Calculated properties

| Compound | Symmetry | Case | Method | Remark | Volume per atom [Å³ per atom] | measured |
|---|---|---|---|---|---|---|
| TaNbO5 | P2/m | - | MACE-MPA-0 (machine-learned potential) | - | 17.5 | - |
| hexagonal La2ZnP2Te | P-6m2 | +1.5% (0001) biaxial strain | PET-MAD-S 1.6 (machine-learned potential) | - | 34.4 | - |
| trigonal ZnCdS2 | P3m1 | - | Stillinger-Weber (force field) | - | 22.1 | - |
| tetragonal Ti3Sr2BaO9 | P4/mmm | +0.8% (001) biaxial strain | r²SCAN | - | 12.4 | - |
| hexagonal MoW3Te8 | P-6m2 | +1.5% (0001) biaxial strain | rev-vdW-DF2 | - | 26.0 | - |
| tetragonal Ti2SnSrSe6 | P4/mmm | at a pressure of 6 GPa | GGA-PBE | - | 23.2 | - |
| Pt2In3Sn | R3m | - | PET-MAD-S 1.6 (machine-learned potential) | - | 22.0 | - |
| full-Heusler Pd2LiGe | - | - | r²SCAN | - | 13.7 | - |
| orthorhombic Al3P2As | Imm2 | ε_[001] = -1.5%, uniaxial | PET-OMat-S (machine-learned potential) | - | 21.6 | - |
| tetragonal ZnCu2Ni | P4/mmm | ε_[110] = +0.8%, uniaxial | CHGNet 0.3.0 (machine-learned potential) | - | 12.0 | unstrained ZnCu2Ni (P4/mmm): volume = 12.01 Å³/atom (diffraction) |
| zincblende iron mononitride | - | +1.2% (001) biaxial strain | GGA-PBE | - | 9.7 | unstrained FeN (F-43m): volume = 9.99 Å³/atom (diffraction) |
| tetragonal GeScSbS4 | I-4m2 | - | GGA-PBE | - | 22.2 | - |
| tetragonal Ti2PbCaO6 | P4/mmm | - | MACE-MPA-0 (machine-learned potential) | - | 12.2 | - |
| Cu2MnN2 | P-3m1 | - | SevenNet-l3i5 (machine-learned potential) | doubtful: it relaxed to a cell whose proportions differ from the given one's by over 8% | 9.9 | - |
| trigonal NbZrHfN3 | P3m1 | +1.2% (10-10) biaxial strain | GGA-PBE | - | 11.7 | - |
| hexagonal molybdenum phosphide | - | at a pressure of 10 GPa | LDA | - | 13.4 | MoP (P-6m2) at ambient pressure: volume = 14.35 Å³/atom (diffraction) |
| orthorhombic NiPtCo3Fe5 | Amm2 | +2% (001) biaxial strain | GGA-PBEsol | - | 11.4 | - |
| orthorhombic Tl5Th3 | Cmcm | -0.5% (001) biaxial strain | MACE-MPA-0 (machine-learned potential) | - | 28.6 | - |
| trigonal W2S3Se | P3m1 | - | PBE+D3(BJ) | - | 18.0 | - |
| eta-InCu2 | - | - | PET-OMat-S (machine-learned potential) | - | 15.4 | - |
| tetragonal TlKTeCl6 | P4/nmm | - | LDA | - | 25.9 | - |
| Ca5As3H | P63/mcm | +2% biaxial strain in the (0001) plane | GGA-PBE | - | 23.8 | - |
| cubic NbPbO3 | Pm-3m | - | SevenNet-l3i5 (machine-learned potential) | - | 14.0 | - |
| orthorhombic Mo2WCrO12 | Imm2 | - | LDA | - | 13.2 | - |
| B2 AlIr | Pm-3m | at a pressure of 2 GPa | GGA-PBE | - | 13.6 | - |
| GaAlP2 | P3m1 | - | GGA-PBE | - | 20.8 | - |
| AlB3As4 | P-43m | -3% biaxial strain in the (001) plane | GGA-PBEsol | - | 15.2 | - |
| tetragonal iron oxyfluoride (FeOF) | P4_2/m | - | PBE+U | - | 11.3 | - |
| hexagonal NbTaC2 | P-6m2 | - | LDA | - | 11.1 | - |
| orthorhombic PHF2 | P2_12_12_1 | -1% (001) biaxial strain | PET-MAD-S 1.6+D3(BJ) (machine-learned potential) | - | 13.0 | - |
| hexagonal Sc2CO | P-6m2 | - | GGA-PBE | - | 14.1 | - |
| Tl2LiInCl6 | P-3m1 | at 2 GPa | GGA-PBE | - | 25.2 | - |